cubic BeHg₂₆S₂₇ in F4̄3m by HSEsol → calculated VBM–CBM gap 0.46 eV
rhombohedral Hf₃WMoP₆O₂₄ in R3 by r2SCANh → calculated VBM–CBM gap 2.92 eV
tetragonal TcPr₂O₅ in I4/m by HSE06 hybrid DFT (remark: 4f levels left out) → calculated VBM–CBM gap 1.93 eV
orthorhombic TeSO₅ in P2₁2₁2₁ by HSE06 hybrid DFT → calculated VBM–CBM gap 4.76 eV
monoclinic TcTi₈Ca₇O₂₄ in Pm by HSE06 hybrid DFT → calculated VBM–CBM gap 1.93 eV
epsilon-Cu3Sn in Pmmn by r2SCAN meta-GGA → calculated VBM–CBM gap 0.00 eV; vs experimental value: Cu3Sn (phase not stated): band gap 0 eV (a metal, no gap)
orthorhombic Ta₂FeCu₃Cs₆Se₄S₈ in Fddd by HSE06 hybrid DFT → calculated VBM–CBM gap 0.00 eV
monoclinic MoGd₂O₆ in C2/c by HSE06 hybrid DFT → calculated VBM–CBM gap 3.46 eV; vs experimental value: band gap 3.28 eV (powder, absorption edge from reflection spectrum)
trigonal CrScBiO₇ in P3̄ by HSE06 hybrid DFT → calculated VBM–CBM gap 2.07 eV
rhombohedral TiMn₂NiO₆ in R3̄ by r2SCAN+U → calculated VBM–CBM gap 1.04 eV
triclinic AgLu₇Ge₄O₂₀ in P1̄ by HSE06 hybrid DFT → calculated VBM–CBM gap 1.89 eV
trigonal Sn₂AlLiF₁₂ in P3̄1c by DD-r2SCANH with spin-orbit coupling → calculated VBM–CBM gap 10.72 eV
K2NiF4-type dicalcium germanate by HSE06 hybrid DFT → calculated VBM–CBM gap 5.09 eV
rhombohedral Au₃SbS₃ in R3c, start: r²SCAN by GW (G₀W₀@r2SCAN) → calculated VBM–CBM gap 2.16 eV
triclinic Be₈Ge₈BiP₁₅ in P1 by r2SCANh → calculated VBM–CBM gap 1.04 eV
tetragonal ordered Mg₀.₅Hg₀.₅In₂Se₄ in P4̄ by HSE06 hybrid DFT → calculated VBM–CBM gap 1.81 eV
MnAlB in Cmcm by r2SCAN meta-GGA → calculated VBM–CBM gap 0.00 eV
Sr19O18(O2)2 in P4/mmm by r2SCAN meta-GGA → calculated VBM–CBM gap 0.00 eV
monoclinic VTi₂GaO₈ in Pc by r2SCAN+rVV10 → calculated VBM–CBM gap 2.01 eV
LaMgBePN4 in P1 by HSE06 hybrid DFT → calculated VBM–CBM gap 3.72 eV
LiMnO4 in Cmcm by HSE06 hybrid DFT → calculated VBM–CBM gap 2.59 eV
monoclinic lanthanum monosilicate (La₂SiO₅) in C2/c by r2SCAN meta-GGA → calculated VBM–CBM gap 5.12 eV; vs experimental value: La2SiO5 (P21/c): optical gap 4.94 eV (undoped, indirect-allowed Tauc plot, diffuse reflectance)
cubic HgAgRhGe in F4̄3m by HSE06 hybrid DFT → calculated VBM–CBM gap 0.00 eV
tetragonal Hg₁₈GeS₂₀ in P4̄2m by HSE06 hybrid DFT → calculated VBM–CBM gap 0.65 eV